Relaxed structures from a DFT study of Rh on Sc's site in Sc2O3 (Ia-3)

They can include metastable forms and reference structures, such as a clean host or a free molecule. Learned potentials proposed many of the starting structures, and made any amorphous part.

A periodic cell (O48RhSc31, charge -1, net moment 1 μB), relaxed in HSE06 with forces of up to 0.10 eV/Å left:
80
Lattice="0 0 -9.8336 0 9.8336 0 9.8336 0 0" pbc="T T T"
Sc 7.378 2.103 -9.822
O 3.52 1.289 -8.899
O 6.289 3.632 -8.9
O 1.389 6.196 -8.904
O 8.42 8.556 -8.876
O 5.859 6.309 -8.552
O 0.942 3.529 -8.545
O 3.62 3.977 -8.451
O 8.543 5.86 -8.458
O 3.989 8.445 -8.548
O 1.306 8.871 -8.461
O 6.168 0.928 -8.445
O 8.731 1.562 -8.432
Sc 0.002 7.41 -7.763
Sc 4.907 2.454 -7.74
Sc 7.74 0.033 -7.398
Sc 2.097 4.915 -7.386
Sc 7.021 4.916 -7.39
Sc 2.798 9.831 -7.402
Sc 9.819 2.462 -7.02
Sc 4.922 7.386 -7.032
O 1.289 0.939 -6.319
O 8.533 3.992 -6.296
O 3.628 5.854 -6.319
O 6.213 8.9 -6.309
O 3.973 1.388 -6.215
O 5.855 3.526 -6.216
O 0.933 6.309 -6.228
O 8.894 8.449 -6.218
O 1.396 3.631 -5.854
O 6.304 6.208 -5.865
O 3.53 8.537 -5.87
O 8.448 1.292 -5.811
Sc 2.452 2.091 -4.921
Sc 7.38 2.812 -4.911
Sc 0 4.913 -4.925
Sc 4.914 4.911 -4.923
Sc 2.452 7.014 -4.936
Sc 7.382 7.735 -4.929
Sc -0.001 9.83 -4.926
Sc 4.915 9.83 -4.924
O 6.302 1.289 -3.979
O 3.524 3.618 -3.984
O 8.437 6.195 -3.995
O 1.383 8.536 -4.04
O 0.938 1.376 -3.63
O 8.9 3.518 -3.621
O 1.299 5.833 -3.553
O 3.978 6.303 -3.635
O 5.859 8.437 -3.635
O 3.618 0.926 -3.539
O 6.206 3.974 -3.529
O 8.546 8.887 -3.531
Sc 4.909 2.442 -2.82
Sc 0.016 7.363 -2.828
Sc 2.814 4.913 -2.459
Sc 7.736 4.91 -2.461
Sc 2.093 9.791 -2.449
Sc 7.035 9.827 -2.448
Sc 9.831 2.417 -2.085
Sc 4.924 7.373 -2.109
O 8.525 0.958 -1.389
O 1.292 3.967 -1.393
O 6.214 5.852 -1.397
O 1.102 8.264 -1.417
O 3.666 8.9 -1.401
O 5.844 1.382 -1.304
O 3.972 3.515 -1.298
O 8.889 6.299 -1.303
O 1.414 1.27 -0.971
O 6.313 8.537 -0.95
O 8.442 3.63 -0.944
O 3.544 6.197 -0.947
Sc 2.443 2.792 0
Sc 0 4.913 -0.009
Sc 4.915 4.913 -0.009
Sc 7.39 7.037 -0.013
Sc 2.453 7.723 -0.026
Sc 4.917 9.83 -0.007
Rh 9.831 9.83 -0.009

A periodic cell (O48RhSc31, charge -2, net moment 2 μB), relaxed in HSE06:
80
Lattice="0 0 -9.8336 0 9.8336 0 9.8336 0 0" pbc="T T T"
Sc 7.386 7.03 -9.828
Sc 2.441 7.73 -9.817
O 3.521 1.294 -8.894
O 6.291 3.622 -8.913
O 1.388 6.172 -8.91
O 8.28 8.448 -8.735
O 0.952 3.519 -8.551
O 6.174 0.935 -8.459
O 8.73 1.555 -8.457
O 8.538 5.803 -8.461
O 5.853 6.287 -8.543
O 4.035 8.454 -8.545
O 3.634 3.982 -8.449
O 1.39 8.729 -8.289
Sc 4.916 2.449 -7.747
Sc 9.812 7.398 -7.738
Sc 7.732 0.028 -7.405
Sc 2.099 4.915 -7.395
Sc 7.023 4.898 -7.396
Sc 2.807 9.819 -7.392
Sc 9.82 2.452 -7.039
Sc 4.939 7.388 -7.029
O 1.296 0.951 -6.325
O 8.537 3.985 -6.294
O 3.631 5.856 -6.319
O 6.216 8.905 -6.298
O 3.983 1.395 -6.212
O 5.857 3.525 -6.215
O 0.933 6.29 -6.222
O 8.903 8.45 -6.18
O 1.396 3.633 -5.863
O 6.314 6.208 -5.865
O 3.551 8.536 -5.859
O 8.456 1.3 -5.811
Sc 0.003 0.001 -4.927
Sc 4.921 0.002 -4.926
Sc 2.451 2.098 -4.93
Sc 7.389 2.816 -4.907
Sc 0.003 4.919 -4.925
Sc 4.921 4.919 -4.926
Sc 2.45 7.022 -4.946
Sc 7.389 7.74 -4.921
O 6.288 1.302 -3.992
O 3.527 3.63 -3.988
O 8.443 6.205 -3.991
O 1.384 8.537 -4.041
O 0.936 1.386 -3.672
O 3.624 0.932 -3.555
O 8.906 3.546 -3.63
O 1.304 5.852 -3.558
O 3.981 6.312 -3.637
O 5.856 8.442 -3.64
O 6.209 3.98 -3.532
O 8.544 8.887 -3.526
Sc 4.9 2.449 -2.823
Sc 0.018 7.384 -2.815
Sc 7.032 0.017 -2.46
Sc 2.817 4.937 -2.456
Sc 7.741 4.924 -2.458
Sc 2.109 9.811 -2.447
Sc 0.029 2.44 -2.114
Sc 4.925 7.387 -2.105
O 8.449 1.109 -1.564
O 1.301 4.034 -1.39
O 6.206 5.854 -1.403
O 1.111 8.28 -1.397
O 3.666 8.902 -1.394
O 5.805 1.383 -1.307
O 3.987 3.55 -1.308
O 8.888 6.318 -1.302
O 1.557 1.388 -1.116
O 6.319 8.543 -0.958
O 8.452 3.664 -0.943
O 3.548 6.214 -0.94
Sc 4.919 0.002 -0.01
Sc 7.399 2.107 -0.034
Sc 2.454 2.806 -0.026
Sc 0.002 4.918 -0.009
Sc 4.92 4.919 -0.009
Rh 0 9.832 -0.011

A periodic cell (O48RhSc31, charge -3, net moment 1 μB), relaxed in HSE06:
80
Lattice="0 0 -9.8336 0 9.8336 0 9.8336 0 0" pbc="T T T"
Sc 0.01 4.905 -9.829
Sc 2.399 7.771 -9.806
Sc 4.902 9.831 -9.829
O 3.514 1.299 -8.88
O 6.306 3.608 -8.926
O 1.393 6.178 -8.905
O 8.219 8.393 -8.638
O 0.979 3.521 -8.539
O 8.55 5.795 -8.472
O 5.853 6.277 -8.538
O 4.021 8.451 -8.532
O 6.158 0.926 -8.436
O 8.711 1.621 -8.401
O 3.654 3.994 -8.444
O 1.392 8.716 -8.258
Sc 4.932 2.448 -7.749
Sc -0.001 7.4 -7.718
Sc 7.737 0.076 -7.388
Sc 2.117 4.921 -7.394
Sc 7.035 4.894 -7.417
Sc 2.804 9.809 -7.382
Sc 9.829 2.476 -7.024
Sc 4.952 7.387 -7.03
O 1.31 0.969 -6.331
O 8.549 4.008 -6.282
O 3.642 5.861 -6.314
O 6.227 8.911 -6.286
O 4.003 1.393 -6.207
O 5.871 3.525 -6.217
O 0.95 6.303 -6.213
O 8.926 8.467 -6.176
O 1.42 3.657 -5.85
O 6.325 6.206 -5.87
O 8.473 1.313 -5.788
O 3.563 8.538 -5.844
Sc 0.017 0.011 -4.926
Sc 4.944 0.006 -4.904
Sc 2.48 2.107 -4.94
Sc 7.4 2.817 -4.893
Sc 0.013 4.948 -4.915
Sc 4.937 4.92 -4.929
Sc 2.454 7.035 -4.928
Sc 7.4 7.749 -4.929
O 6.295 1.307 -4.001
O 3.551 3.629 -3.986
O 8.445 6.221 -3.984
O 1.387 8.548 -4.022
O 0.972 1.413 -3.699
O 8.931 3.576 -3.641
O 3.985 6.307 -3.645
O 5.869 8.43 -3.615
O 8.544 8.893 -3.591
O 3.645 0.937 -3.55
O 6.226 3.977 -3.534
O 1.313 5.87 -3.542
Sc 4.932 2.428 -2.819
Sc 9.817 7.439 -2.772
Sc 2.835 4.945 -2.456
Sc 7.762 4.911 -2.456
Sc 2.1 0.014 -2.428
Sc 7.068 9.761 -2.383
Sc 0.106 2.492 -2.146
Sc 4.886 7.386 -2.089
O 8.516 1.192 -1.748
O 1.336 4.076 -1.375
O 6.216 5.84 -1.417
O 1.049 8.384 -1.365
O 3.618 8.91 -1.384
O 5.835 1.347 -1.302
O 4.018 3.551 -1.309
O 8.922 6.25 -1.316
O 1.601 1.449 -1.149
O 8.48 3.652 -0.943
O 3.539 6.22 -0.937
O 6.168 8.472 -0.903
Rh 8.903 9.432 -0.44
Sc 7.459 2.062 -0.061
Sc 7.411 7.034 -0.06
Sc 2.472 2.813 -0.03
Sc 4.941 4.92 -0.005

A periodic cell (O48RhSc31, charge -4), relaxed in HSE06:
80
Lattice="0 0 -9.8336 0 9.8336 0 9.8336 0 0" pbc="T T T"
Sc 0.004 4.894 -9.812
Sc 4.959 4.918 -9.831
Sc 2.423 7.747 -9.789
Sc 4.908 9.828 -9.814
O 3.503 1.3 -8.86
O 6.295 3.613 -8.907
O 1.405 6.162 -8.884
O 8.311 8.379 -8.665
O 0.99 3.517 -8.523
O 8.557 5.784 -8.454
O 5.861 6.282 -8.525
O 4.033 8.453 -8.507
O 6.128 0.94 -8.393
O 8.712 1.676 -8.386
O 3.653 3.999 -8.435
O 1.413 8.711 -8.247
Sc 4.929 2.453 -7.732
Sc 0.022 7.395 -7.72
Sc 7.757 0.075 -7.472
Sc 2.121 4.912 -7.377
Sc 7.038 4.892 -7.413
Sc 2.809 9.805 -7.369
Sc 9.825 2.481 -7
Sc 4.957 7.384 -7.017
O 1.309 0.966 -6.324
O 8.547 4.013 -6.262
O 3.645 5.853 -6.3
O 6.234 8.9 -6.294
O 3.999 1.391 -6.192
O 5.871 3.524 -6.201
O 0.957 6.296 -6.198
O 8.932 8.456 -6.186
O 6.324 6.199 -5.856
O 8.47 1.312 -5.792
O 1.421 3.654 -5.832
O 3.564 8.529 -5.826
Sc 0 0.006 -4.926
Sc 4.954 0 -4.898
Sc 2.476 2.092 -4.925
Sc 7.402 2.804 -4.877
Sc 4.94 4.915 -4.915
Sc 0.01 4.956 -4.895
Sc 2.444 7.029 -4.912
Sc 7.405 7.756 -4.934
O 6.272 1.314 -4.013
O 3.547 3.62 -3.976
O 8.44 6.223 -3.969
O 1.374 8.546 -4.021
O 0.969 1.403 -3.694
O 8.941 3.581 -3.631
O 3.974 6.293 -3.637
O 5.859 8.412 -3.611
O 8.532 8.898 -3.609
O 3.633 0.917 -3.546
O 6.227 3.97 -3.522
O 1.31 5.86 -3.531
Sc 4.922 2.41 -2.816
Sc 9.79 7.468 -2.733
Sc 2.83 4.94 -2.443
Sc 7.766 4.906 -2.44
Sc 2.093 9.819 -2.405
Sc 7.069 9.727 -2.327
Sc 0.111 2.48 -2.141
Sc 4.874 7.38 -2.083
O 8.468 1.256 -1.841
O 1.339 4.075 -1.356
O 6.221 5.826 -1.415
O 1.144 8.268 -1.375
O 3.625 8.921 -1.371
O 5.78 1.34 -1.299
O 4.018 3.553 -1.3
O 8.923 6.249 -1.299
O 1.62 1.444 -1.144
O 8.489 3.66 -0.93
O 3.549 6.209 -0.924
O 6.094 8.416 -0.866
Rh 8.737 9.598 -0.424
Sc 7.447 2.028 -0.082
Sc 7.428 7.075 -0.071
Sc 2.479 2.813 -0.019

A periodic cell (O48RhSc31, charge +4), relaxed in HSE06:
80
Lattice="0 0 -9.8336 0 9.8336 0 9.8336 0 0" pbc="T T T"
Sc 4.905 0.003 -9.831
Sc 7.31 2.134 -9.828
Sc 2.486 2.85 -9.778
Sc 4.907 4.919 -9.832
Sc 9.826 4.917 -9.831
Sc 2.502 7.705 -9.829
O 8.513 8.653 -9.078
O 3.528 1.304 -8.899
O 6.309 3.626 -8.897
O 1.377 6.26 -8.884
O 9.06 1.292 -8.638
O 5.848 6.317 -8.557
O 0.925 3.544 -8.53
O 8.532 5.929 -8.451
O 3.904 8.456 -8.538
O 1.186 9.071 -8.546
O 6.246 0.951 -8.448
O 3.615 3.983 -8.435
Sc 4.931 2.488 -7.706
Sc 9.831 7.323 -7.702
Sc 7.022 4.937 -7.363
Sc 7.69 0.009 -7.321
Sc 2.835 0.056 -7.335
Sc 2.116 4.942 -7.348
Sc 0.046 2.499 -6.986
Sc 4.887 7.365 -7.03
O 1.292 0.937 -6.289
O 8.547 3.979 -6.315
O 3.61 5.866 -6.295
O 8.878 8.455 -6.266
O 6.199 8.897 -6.317
O 3.971 1.4 -6.209
O 5.855 3.54 -6.212
O 0.926 6.321 -6.208
O 8.444 1.296 -5.92
O 1.389 3.626 -5.852
O 6.288 6.215 -5.866
O 3.507 8.559 -5.855
Sc 4.907 0.002 -4.917
Sc 9.825 0.003 -4.917
Sc 2.476 2.128 -4.891
Sc 7.354 2.803 -4.936
Sc 4.907 4.919 -4.916
Sc 9.825 4.917 -4.917
Sc 2.461 7.032 -4.897
Sc 7.336 7.71 -4.941
O 6.305 1.278 -3.976
O 3.529 3.622 -3.967
O 8.425 6.211 -3.981
O 1.371 8.542 -3.908
O 0.939 1.386 -3.571
O 8.886 3.518 -3.623
O 3.958 6.299 -3.619
O 5.843 8.436 -3.622
O 3.615 0.936 -3.515
O 6.204 3.969 -3.536
O 1.266 5.86 -3.518
O 8.525 8.901 -3.546
Sc 4.926 2.471 -2.801
Sc 9.768 7.338 -2.848
Sc 2.124 0.004 -2.513
Sc 2.792 4.899 -2.469
Sc 7.699 4.894 -2.487
Sc 6.976 9.781 -2.498
Sc 9.827 2.513 -2.131
Sc 4.883 7.348 -2.124
O 1.284 3.914 -1.379
O 6.201 5.855 -1.398
O 3.562 8.89 -1.381
O 8.636 0.76 -1.306
O 5.915 1.382 -1.292
O 3.968 3.52 -1.275
O 8.892 6.29 -1.298
O 0.747 8.527 -1.187
O 8.442 3.572 -0.945
O 3.506 6.211 -0.938
O 6.283 8.537 -0.931
O 1.282 1.193 -0.76
Sc 7.327 6.985 -0.054
Rh 9.819 9.831 -0.004

A periodic cell (O48RhSc31, charge +4, net moment 4 μB), relaxed in HSE06 with forces of up to 0.12 eV/Å left:
80
Lattice="0 0 -9.8336 0 9.8336 0 9.8336 0 0" pbc="T T T"
Sc 7.34 2.116 -9.826
Sc 2.473 2.848 -9.785
O 8.547 8.639 -9.068
O 3.541 1.288 -8.92
O 1.387 6.26 -8.889
O 6.331 3.631 -8.817
O 9.057 1.281 -8.627
O 5.871 6.341 -8.58
O 6.254 0.928 -8.473
O 0.922 3.559 -8.528
O 3.618 3.976 -8.451
O 8.55 5.945 -8.46
O 3.912 8.448 -8.545
O 1.209 9.061 -8.543
Sc 4.898 2.423 -7.813
Sc 0.029 7.351 -7.715
Sc 2.834 0.052 -7.35
Sc 2.116 4.935 -7.355
Sc 7.098 5.021 -7.444
Sc 7.706 9.829 -7.323
Sc 0.045 2.486 -6.996
Sc 4.888 7.364 -7.041
O 1.317 0.946 -6.287
O 8.464 3.956 -6.309
O 3.618 5.869 -6.283
O 8.887 8.449 -6.27
O 6.207 8.869 -6.326
O 4.018 1.448 -6.217
O 0.926 6.319 -6.216
O 5.792 3.357 -6.146
O 8.469 1.279 -5.908
O 1.362 3.631 -5.855
O 6.3 6.151 -5.89
O 3.514 8.575 -5.864
Sc 4.925 0 -4.92
Sc 2.47 2.137 -4.897
Sc 7.435 2.757 -4.857
Sc 9.827 4.93 -4.917
Sc 4.888 4.978 -4.854
Sc 2.448 7.037 -4.91
Sc 7.362 7.706 -4.94
Sc 0.011 9.827 -4.919
O 6.325 1.269 -3.969
O 3.544 3.634 -3.971
O 8.429 6.205 -3.983
O 1.385 8.541 -3.911
O 0.949 1.389 -3.574
O 8.912 3.514 -3.612
O 3.953 6.308 -3.613
O 5.851 8.432 -3.638
O 8.529 8.895 -3.563
O 3.626 0.945 -3.53
O 6.221 3.965 -3.547
O 1.269 5.858 -3.528
Sc 4.938 2.471 -2.805
Sc 9.77 7.345 -2.848
Sc 2.129 0.012 -2.517
Sc 2.793 4.902 -2.463
Sc 7.713 4.9 -2.47
Sc 6.996 9.772 -2.498
Sc 0.001 2.499 -2.11
Sc 4.896 7.365 -2.116
O 1.291 3.918 -1.379
O 6.205 5.85 -1.403
O 3.57 8.884 -1.391
O 8.628 0.778 -1.287
O 5.926 1.388 -1.292
O 3.976 3.521 -1.278
O 8.903 6.287 -1.307
O 0.764 8.549 -1.2
O 8.443 3.577 -0.937
O 3.516 6.208 -0.937
O 6.285 8.534 -0.95
O 1.286 1.206 -0.777
Sc 7.346 7.013 -0.089
Sc 0.012 4.92 -0.01
Sc 4.904 4.931 -0.004
Sc 2.507 7.71 -0.003
Sc 4.921 9.817 -0.023
Rh 9.832 9.831 -0.006

A periodic cell (O48RhSc31, charge +4), relaxed in DD-RSH-CAM with forces of up to 0.11 eV/Å left:
80
Lattice="0 0 -9.8336 0 9.8336 0 9.8336 0 0" pbc="T T T"
Sc 4.907 0.002 -9.833
Sc 2.494 2.866 -9.762
Sc 4.909 4.917 -9.832
Sc 9.827 4.917 -9.83
Sc 2.516 7.69 -9.796
O 8.513 8.729 -9.178
O 3.515 1.29 -8.914
O 6.305 3.63 -8.893
O 1.392 6.234 -8.873
O 9.107 1.285 -8.662
O 5.85 6.312 -8.557
O 1.201 9.003 -8.55
O 6.262 0.96 -8.463
O 0.924 3.552 -8.52
O 8.537 5.972 -8.461
O 3.915 8.459 -8.531
O 3.619 3.972 -8.434
Sc 4.938 2.492 -7.701
Sc 0.048 7.307 -7.68
Sc 7.024 4.947 -7.367
Sc 2.815 0.049 -7.334
Sc 7.67 0.019 -7.293
Sc 2.125 4.926 -7.344
Sc 0.058 2.505 -6.976
Sc 4.885 7.363 -7.025
O 1.294 0.942 -6.25
O 8.549 3.983 -6.315
O 3.607 5.869 -6.283
O 8.873 8.468 -6.313
O 6.202 8.902 -6.307
O 3.968 1.394 -6.219
O 5.861 3.551 -6.221
O 0.938 6.31 -6.202
O 8.446 1.304 -5.931
O 6.277 6.222 -5.873
O 3.508 8.553 -5.854
O 1.385 3.623 -5.844
Sc 4.908 0.001 -4.918
Sc 9.823 0.002 -4.917
Sc 2.478 2.126 -4.895
Sc 7.346 2.813 -4.944
Sc 4.907 4.92 -4.916
Sc 9.826 4.915 -4.916
Sc 2.47 7.024 -4.889
Sc 7.337 7.712 -4.94
O 6.305 1.284 -3.979
O 3.538 3.615 -3.961
O 8.429 6.21 -3.986
O 1.37 8.535 -3.896
O 8.876 3.525 -3.626
O 3.952 6.286 -3.609
O 5.842 8.443 -3.614
O 8.517 8.889 -3.588
O 3.613 0.934 -3.527
O 0.941 1.369 -3.524
O 6.208 3.967 -3.546
O 1.267 5.854 -3.518
Sc 9.755 7.332 -2.866
Sc 4.93 2.474 -2.806
Sc 2.793 4.888 -2.465
Sc 7.69 4.909 -2.493
Sc 2.149 9.825 -2.541
Sc 6.998 9.787 -2.501
Sc 9.771 2.528 -2.146
Sc 4.877 7.345 -2.13
O 1.28 3.872 -1.368
O 6.2 5.864 -1.398
O 3.544 8.875 -1.369
O 8.615 0.836 -1.301
O 5.901 1.375 -1.301
O 3.966 3.523 -1.274
O 8.899 6.293 -1.303
O 0.683 8.552 -1.17
O 8.43 3.605 -0.953
O 3.514 6.205 -0.938
O 6.298 8.545 -0.917
O 1.287 1.122 -0.655
Sc 7.317 6.969 -0.069
Rh 9.818 0.003 -0.001
Sc 7.3 2.142 -0.027

A periodic cell (O48RhSc31, charge +4, net moment 4 μB), relaxed in DD-RSH-CAM:
80
Lattice="0 0 -9.8336 0 9.8336 0 9.8336 0 0" pbc="T T T"
Sc 2.514 2.911 -9.755
Sc 9.824 4.919 -9.832
Sc 2.503 7.691 -9.792
O 8.384 8.709 -9.169
O 3.485 1.287 -8.936
O 6.313 3.629 -8.897
O 1.393 6.218 -8.865
O 9.104 1.239 -8.654
O 5.841 6.305 -8.557
O 6.252 0.968 -8.462
O 0.926 3.557 -8.519
O 8.536 5.98 -8.462
O 3.903 8.46 -8.531
O 1.139 8.935 -8.498
O 3.632 3.983 -8.423
Sc 4.933 2.485 -7.707
Sc 0.063 7.269 -7.631
Sc 7.018 4.945 -7.364
Sc 2.798 0.037 -7.333
Sc 7.649 0.045 -7.262
Sc 2.131 4.918 -7.336
Sc 0.062 2.505 -6.979
Sc 4.885 7.362 -7.023
O 1.293 0.944 -6.251
O 8.551 3.986 -6.326
O 3.612 5.871 -6.281
O 8.856 8.47 -6.315
O 6.19 8.904 -6.299
O 3.962 1.385 -6.231
O 5.856 3.548 -6.228
O 0.952 6.298 -6.179
O 8.449 1.315 -5.915
O 6.276 6.223 -5.871
O 3.505 8.55 -5.852
O 1.381 3.618 -5.842
Sc 7.336 2.821 -4.95
Sc 4.908 0.002 -4.917
Sc 9.824 0.002 -4.916
Sc 2.48 2.126 -4.898
Sc 4.908 4.919 -4.916
Sc 9.824 4.917 -4.918
Sc 2.479 7.016 -4.883
Sc 7.334 7.712 -4.936
O 6.31 1.288 -3.979
O 3.54 3.614 -3.963
O 8.433 6.216 -3.993
O 1.367 8.523 -3.912
O 8.862 3.539 -3.652
O 6.202 3.966 -3.55
O 3.957 6.289 -3.603
O 5.851 8.453 -3.602
O 8.521 8.893 -3.582
O 3.626 0.933 -3.534
O 0.959 1.369 -3.517
O 1.264 5.85 -3.508
Sc 9.749 7.328 -2.861
Sc 4.93 2.474 -2.807
Sc 2.17 9.798 -2.573
Sc 2.797 4.89 -2.469
Sc 7.683 4.92 -2.497
Sc 7.015 9.8 -2.499
Sc 9.752 2.568 -2.201
Sc 4.881 7.352 -2.126
O 1.278 3.859 -1.371
O 6.183 5.854 -1.409
O 3.555 8.868 -1.369
O 8.675 0.901 -1.335
O 5.913 1.377 -1.3
O 3.974 3.532 -1.276
O 8.891 6.283 -1.315
O 0.696 8.593 -1.171
O 8.422 3.619 -0.967
O 3.503 6.207 -0.935
O 6.326 8.55 -0.896
O 1.426 1.129 -0.66
Sc 7.299 6.926 -0.079
Sc 4.907 0.003 0.001
Sc 7.317 2.143 -0.033
Sc 4.908 4.918 0.001
Rh 9.822 9.832 0

A periodic cell (O48RhSc31, charge +3, net moment 3 μB), relaxed in DD-RSH-CAM with forces of up to 0.19 eV/Å left:
80
Lattice="0 0 -9.8336 0 9.8336 0 9.8336 0 0" pbc="T T T"
Sc 2.495 2.844 -9.771
O 8.557 8.636 -9.071
O 3.56 1.306 -8.897
O 6.315 3.623 -8.896
O 1.377 6.268 -8.885
O 9.07 1.274 -8.638
O 5.855 6.312 -8.559
O 1.199 9.067 -8.561
O 6.27 0.95 -8.458
O 0.937 3.56 -8.529
O 8.534 5.927 -8.463
O 3.905 8.459 -8.538
O 3.622 3.982 -8.443
Sc 4.937 2.48 -7.718
Sc 0 7.324 -7.712
Sc 2.118 4.938 -7.357
Sc 7.026 4.939 -7.366
Sc 2.843 0.064 -7.339
Sc 7.708 9.831 -7.326
Sc 0.064 2.496 -6.991
Sc 4.894 7.364 -7.03
O 1.305 0.939 -6.274
O 8.554 3.976 -6.316
O 3.612 5.87 -6.291
O 8.882 8.455 -6.271
O 6.21 8.893 -6.317
O 3.981 1.393 -6.213
O 5.869 3.545 -6.224
O 0.939 6.315 -6.214
O 8.457 1.299 -5.93
O 1.391 3.623 -5.854
O 6.286 6.22 -5.872
O 3.519 8.555 -5.86
Sc 4.915 0 -4.919
Sc 9.832 0 -4.919
Sc 2.479 2.119 -4.899
Sc 7.363 2.807 -4.94
Sc 4.916 4.916 -4.919
Sc 9.831 4.917 -4.92
Sc 2.468 7.027 -4.897
Sc 7.353 7.713 -4.941
O 6.312 1.278 -3.98
O 3.543 3.613 -3.966
O 8.44 6.21 -3.983
O 1.373 8.536 -3.908
O 0.95 1.377 -3.567
O 8.893 3.518 -3.625
O 3.963 6.288 -3.617
O 5.85 8.441 -3.626
O 8.526 8.893 -3.564
O 3.621 0.94 -3.52
O 6.22 3.964 -3.548
O 1.277 5.856 -3.523
Sc 4.938 2.47 -2.81
Sc 9.768 7.336 -2.847
Sc 2.123 0.001 -2.512
Sc 2.807 4.896 -2.471
Sc 7.713 4.895 -2.482
Sc 6.99 9.769 -2.5
Sc 9.83 2.508 -2.127
Sc 4.894 7.352 -2.122
O 1.298 3.905 -1.378
O 6.21 5.852 -1.394
O 3.564 8.883 -1.379
O 8.633 0.766 -1.277
O 5.925 1.373 -1.302
O 3.975 3.519 -1.281
O 8.893 6.272 -1.309
O 0.76 8.559 -1.2
O 8.455 3.565 -0.952
O 3.517 6.211 -0.941
O 6.27 8.527 -0.942
O 1.275 1.198 -0.768
Sc 7.335 6.991 -0.067
Sc 4.916 0.001 -0.001
Rh 9.832 0 -0.002
Sc 7.321 2.124 -0.004
Sc 0 4.916 -0.003
Sc 4.915 4.915 -0.004
Sc 2.508 7.709 -0.003

A periodic cell (O48RhSc31, charge +2, net moment 2 μB), relaxed in DD-RSH-CAM with forces of up to 0.15 eV/Å left:
80
Lattice="0 0 -9.8336 0 9.8336 0 9.8336 0 0" pbc="T T T"
Sc 7.345 2.107 -9.83
Sc 2.479 2.828 -9.787
O 8.548 8.612 -9.023
O 3.554 1.304 -8.896
O 6.312 3.621 -8.893
O 1.38 6.251 -8.892
O 9.015 1.287 -8.611
O 5.858 6.314 -8.554
O 1.224 9.016 -8.55
O 6.25 0.944 -8.456
O 0.939 3.556 -8.533
O 8.536 5.917 -8.459
O 3.918 8.457 -8.539
O 3.621 3.976 -8.447
Sc 4.934 2.471 -7.721
Sc 0.006 7.346 -7.73
Sc 2.827 0.049 -7.355
Sc 2.113 4.934 -7.364
Sc 7.025 4.934 -7.372
Sc 7.725 9.83 -7.348
Sc 0.048 2.48 -7.008
Sc 4.897 7.369 -7.028
O 1.302 0.94 -6.279
O 8.55 3.974 -6.315
O 3.614 5.867 -6.293
O 8.888 8.453 -6.257
O 6.211 8.891 -6.317
O 3.975 1.39 -6.214
O 5.866 3.543 -6.22
O 0.941 6.314 -6.215
O 8.457 1.296 -5.917
O 1.389 3.622 -5.859
O 6.29 6.218 -5.87
O 3.519 8.552 -5.861
Sc 4.916 0 -4.92
Sc 9.832 -0.001 -4.919
Sc 2.471 2.114 -4.9
Sc 7.367 2.806 -4.938
Sc -0.001 4.917 -4.919
Sc 4.916 4.917 -4.92
Sc 2.464 7.026 -4.902
Sc 7.361 7.719 -4.938
O 6.312 1.282 -3.977
O 3.543 3.616 -3.968
O 8.443 6.211 -3.98
O 1.375 8.537 -3.921
O 0.943 1.38 -3.582
O 8.889 3.52 -3.624
O 3.965 6.29 -3.618
O 5.855 8.443 -3.625
O 8.528 8.893 -3.559
O 3.621 0.942 -3.522
O 6.217 3.966 -3.545
O 1.281 5.859 -3.523
Sc 4.934 2.463 -2.809
Sc 9.783 7.353 -2.831
Sc 2.106 0.004 -2.49
Sc 2.805 4.898 -2.467
Sc 7.718 4.899 -2.474
Sc 7.004 9.784 -2.483
Sc 9.825 2.487 -2.11
Sc 4.898 7.362 -2.117
O 1.294 3.917 -1.378
O 6.21 5.856 -1.393
O 3.58 8.888 -1.383
O 8.607 0.817 -1.288
O 5.914 1.375 -1.298
O 3.974 3.52 -1.284
O 8.893 6.277 -1.306
O 0.816 8.546 -1.227
O 8.451 3.581 -0.947
O 3.519 6.211 -0.946
O 6.277 8.53 -0.942
O 1.282 1.221 -0.816
Sc 7.352 7.003 -0.053
Rh -0.001 -0.001 -0.002
Sc 4.915 0 -0.003
Sc 4.916 4.917 -0.002
Sc 9.831 4.917 -0.002
Sc 2.486 7.726 -0.008
